Computed values

According to HSE06, Sn<sub>2</sub>TiO<sub>4</sub> (P4<sub>2</sub>/mbc) has a calculated largest E<sub>g</sub> near the Fermi energy of 2.057 eV and a calculated electronic gap between occupied and empty levels of 2.057 eV. In the lab, it shows a band gap of 1.5 eV (powder, surface photovoltage spectroscopy).

At the HSE06 level, Mg-site Nb (3-fold site) in low-pressure Mg<sub>3</sub>BN<sub>3</sub> (substituted fraction x = 1/24) (remark: doubtful: the moment doesn't fit the electron count, so bands are partly filled on this k-mesh) shows a calculated largest E<sub>g</sub> near the Fermi energy of 1.423 eV, a calculated electronic gap between occupied and empty levels of 0.000 eV, a total spin magnetic moment of the cell of 2 μ_B and a highest spin moment of any atom of 0.932 μ_B.

According to HSE06, Zn substituting for Ga (site 1 of 2) in ScGa3Al2N6 (P-4m2) (1 in 12) (remark: doubtful) has a calculated largest E<sub>g</sub> near the Fermi energy of 2.804 eV and a total spin magnetic moment of the cell of 1 μ_B.

At the HSE06 level, a neutral H interstitial in SrRuCoO<sub>6</sub> (P312) (supercell of 27 atoms) shows a calculated largest E<sub>g</sub> near the Fermi energy of 0.984 eV, a calculated electronic gap between occupied and empty levels of 0.984 eV, a total spin magnetic moment of the cell of 4 μ_B and a highest spin moment of any atom of 1.290 μ_B.